Task: estimate the HSE06@PBE result for a 2D sheet of Sb2Se3 (space group Pnma) (2 layers).
Answer: valence band maximum below the vacuum level 5.3 eV
Experiment gives Sb2Se3 (orthorhombic, Pbnm setting, Pnma) an ionisation energy of 5.13 eV ((100) face, XPS valence band edge and secondary electron cut-off).

Task: estimate the LDA result for a (110)-oriented surface of body-centered cubic Mo (17.6 Å film).
Answer: average DOS within approximately ±0.2 eV of the Fermi level 0.765 states/eV per atom

Q: What does PBE+U give for the point defect Sb_Ti in geikielite (MgTiO3) (1 in 8)?
A: The total spin moment per cell is 0.999 μB and the maximum spin magnetic moment on a single atom is 0.211 μB.

Q: What does PBEsol give for the neutral point defect V_Se (site 3 of 4) in a sheet of BiSb3Se4Te2 (20-atom cell)?
A: The electron affinity χ is 4.6 eV.

Q: What does PBE give for Fe substituting for Al (next to 9 Al and 4 Rh) in RhCuAl6 (space group P4/mmm) (1 in 24)?
A: The spin polarization ratio near the Fermi energy is -5.90 %, the total spin moment per cell is 2.064 μB and the maximum spin magnetic moment on a single atom is 2.053 μB.

Q: What does MS2 give for Zr2Ga (space group I4/mcm)?
A: The average DOS within approximately ±0.4 eV of the Fermi level is 0.978 states/eV per atom.

Q: What does PBE give for KFe2S3 (space group Cmcm) (remark: doubtful)?
A: The average DOS within approximately ±0.4 eV of the Fermi level is 0.667 states/eV per atom.

Task: estimate the PBE result for a neutral Se vacancy in a sheet of TaSn2S5Se (36-atom cell).
Answer: average DOS within approximately ±0.4 eV of the Fermi level 0.172 states/eV per atom

Q: What does PW91 give for a (110)-oriented surface of zinc-blende SiGe (space group F-43m) (7.9 Å film, hydrogen-capped)?
A: The theoretical energy gap is 1.4 eV.
When Si0.5Ge0.5 (alloy, amorphous) is measured, the optical gap is 1.43 eV (film, hydrogenated a-Si,Ge:H, about 50 at.% Ge, magnetron sputtered, Tauc plot).

Q: What does PBE give for a (11-20)-oriented surface of Al2PAs (space group P3m1) (11.9 Å film)?
A: The theoretical minimum direct band gap is 1.686 eV.

Q: What does WC give for the neutral point defect V_Bi in BiAsO4 (space group I4_1/a) (24-atom cell) (remark: doubtful: the moment doesn't fit the electron count, so bands are partly filled on this k-mesh)?
A: The total spin moment per cell is 1.388 μB and the maximum spin magnetic moment on a single atom is 0.185 μB.

Q: What does LDA give for V4AlC3 MAX phase?
A: The average DOS within approximately ±0.4 eV of the Fermi level is 0.373 states/eV per atom.